Simulation summary

Q: What does PBEsol give for Mg2HgIn2Sn (Pm, no. 6)?
A: The electronic DOS in a window of about ±0.4 eV centered on the Fermi energy is 0.396 states/eV per atom.

Q: What does PBE give for HfWTi2O8 (Cmm2, no. 35)?
A: The electronic DOS in a window of about ±0.4 eV centered on the Fermi energy is 0.358 states/eV per atom, the spin polarisation near the Fermi level is 44.79 % and the maximum atom-resolved spin moment is 0.870 Bohr magnetons.

Task: estimate the SCAN result for L10 PtCo (P4/mmm) (remark: not the ground state; doubtful: the run may have ended in a false, metastable or unconverged electronic or spin state).
Answer: electronic DOS in a window of about ±0.4 eV centered on the Fermi energy 0.861 states/eV per atom and maximum atom-resolved spin moment 2.032 Bohr magnetons
Measurements on it find an ordered moment of 1.7 μB (for Co, on a powder).

Q: What does PBE give for W2SeS6O3 (Cmmm, no. 65)?
A: The electronic DOS in a window of about ±0.4 eV centered on the Fermi energy is 0.576 states/eV per atom.

Task: estimate the rev-vdW-DF2 result for TeMo3O12 (Pm) (remark: doubtful).
Answer: electronic DOS in a window of about ±0.4 eV centered on the Fermi energy 0.093 states/eV per atom

Task: estimate the PBEsol result for Ta5SiC6 (P31m, no. 157).
Answer: electronic DOS in a window of about ±0.4 eV centered on the Fermi energy 0.351 states/eV per atom

Task: estimate the PBE+D2 result for AlBN2 (P3m1, no. 156) (remark: doubtful).
Answer: electronic DOS in a window of about ±0.4 eV centered on the Fermi energy 0.084 states/eV per atom

Q: What does PBEsol give for VCuI2F (P2/m, no. 10) (with the lattice vectors of VCuBr2F) (remark: doubtful)?
A: The electronic DOS in a window of about ±0.4 eV centered on the Fermi energy is 0.445 states/eV per atom.